Calculated properties

Compound, Space group, System, Functional, Remark, Result, expt.
LaZnSi, P-6m2, -, PBEsol, -, average volume per atom 21.8 Å³ per atom, -
Zr5TiSn2, I4/mmm, -, r2SCAN, -, unit cell dimension a 6.231 Å; c lattice constant 8.902 Å; mass density 7.123 g/cm³; avg. NN distance rNN 3.116 Å; mean nearest-neighbour (NN) distance of zirconium for a coordination number of 12 3.126 Å, -
K2CaMgAs2, P-4m2, -, HISS, -, average volume per atom 29.9 Å³ per atom, -
CuPd2Sc, P4/mmm, -, PBEsol, -, C13 123.8 GPa; C33 225.1 GPa; C44 67.52 GPa; orientationally averaged unscreened plasma frequency 2.594 eV; Drude ħω_p (ab-plane component) 2.582 eV; Drude ħω_p (c-axis component) 2.619 eV, -
MgSeO4, Pmn21, -, HLE17, -, mh* (harmonic average over directions) 2.999 m₀, -
ordered ScAs0.25Sb0.75, Cmmm, -, HSE06, -, elastic Debye temperature θD 330.3 K, -
ErPtBi, F-43m, -2% biaxial strain in the (001) plane, PBEsol, -, net magnetic moment μ 0.91 μ_B/atom, -
Sc4Sb3S, Cmmm, -, r2SCAN, -, E_form -1.34 eV atom⁻¹, -
Sr2CaAlN3, P4/mmm, -, SevenNet-l3i5 (machine-learned potential), -, lowest optical-branch frequency at the BZ center (negative for an imaginary mode) 77.31 cm⁻¹, -
yttrium disilicide, P6/mmm, under uniaxial strain of -0.8% in the [0001] direction, AM05, -, calculated band-gap energy 0.00 eV, "unstrained YSi2 (phase not stated): band gap 0 eV (metallic, no gap)"
YLi2O6I, R-3, P = 8 GPa, revTPSS, -, average volume per atom 10.9 Å³ per atom, -
Al3Ga4Sb7, R3m, -, HISS, -, conduction-band effective mass 0.14 m₀, -
Ga3AlSbAs3, Pmm2, -, LDA, -, average volume per atom 23.6 Å³ per atom, -
Zn3S2Te, I-4m2, under uniaxial strain of -1.5% in the [001] direction, PET-OMat-S (machine-learned potential), -, ΔE vs. the undeformed cell 0.694 meV atom⁻¹; applied uniaxial stress (σ > 0 for tension) -0.600 GPa, -
indium(I) iodide, Cmcm, -, LDA (VWN), -, calculated band-gap energy 1.31 eV, -
Sn4HfS6Se4, P3m1, "(0001) biaxial strain, ε = +0.75%", rVV10, -, average volume per atom 24.9 Å³ per atom, -
RbK3Na2As2, P3m1, -1% uniaxial strain along [11-20], PBEsol, -, ΔE vs. the undeformed cell 0.295 meV atom⁻¹; applied uniaxial stress (σ > 0 for tension) -0.291 GPa, -
Hf2N2S, P-3m1, P = 2 GPa, r2SCAN, -, volumetric strain -1.073 %, -
Pd3Pt6ScY2, C2/m, "(010) biaxial strain, ε = -0.75%", HSE06, -, calculated band-gap energy 0.00 eV, -
vacancy-ordered double perovskite rubidium hexachlorostannate, -, -, DSH, -, calculated band-gap energy 5.78 eV, "optical gap 4.42 eV (powder, diffuse reflectance)"
ReNb2ZrS8, P3m1, "(0001) biaxial strain, ε = -0.8%", HISS, -, net magnetic moment μ 0.16 μ_B/atom, -
ordered Mg0.2Cd0.2Hg0.6S, R3m, -, PET-OMat-S (machine-learned potential), without LO-TO splitting, top zone-centre optical mode 338 cm⁻¹, -
InAgAu, P4/nmm, -, PET-OMat-S (machine-learned potential), without LO-TO splitting, top zone-centre optical mode 135 cm⁻¹, -
Sn3Ca2O8, C2/m, under uniaxial strain of +2% in the [010] direction, HSE06, -, calculated band-gap energy 4.22 eV, -
PtAg, P4/nmm, -, SCAN, -, average volume per atom 15.7 Å³ per atom, -
tellurium trioxide, R-3c, "(0001) biaxial strain, ε = -3%", PBEsol, doubtful: two programs disagree under PBEsol, Tr(κL)/3 at 300 K 54.44 W/mK; in-plane (⊥ c) lattice thermal conductivity at 300 K 45.88 W/mK; c-axis component of the lattice thermal conductivity tensor at 300 K 71.55 W/mK; lattice thermal conductivity (κxx + κyy + κzz)/3 at 300 K with one isotope per element 56.46 W/mK, -
Mo3NbCN3, P3m1, -, SevenNet-l3i5 (machine-learned potential), -, E_form -0.44 eV atom⁻¹, -
MgO, Fm-3m, +0.5% uniaxial strain along [111], PBEsol, -, calculated band-gap energy 4.59 eV, "unstrained MgO (cubic, Fm-3m): band gap 7.5 eV"
AgNCO, P21/m, -, PET-MAD-S 1.6+D3(BJ) (machine-learned potential), -, lowest optical-branch frequency at the BZ center (negative for an imaginary mode) 37.90 cm⁻¹, -
chalcopyrite magnesium silicon phosphide, I-42d, applied [100]–[001] shear of +2.25%, DSH, -, calculated smallest direct gap 2.167 eV, "unstrained MgSiP2 (chalcopyrite, I-42d): band gap 2.03 eV (298 K, pseudodirect, E perpendicular to c, photoconductivity)"
GaRu2Cr, Fm-3m, -, SCAN, -, net magnetic moment μ 0.31 μ_B/atom, -
Ag5Ni, Cmmm, "(001) biaxial strain, ε = +1.5%", MACE-MPA-0 (machine-learned potential), without LO-TO splitting, top zone-centre optical mode 161 cm⁻¹, -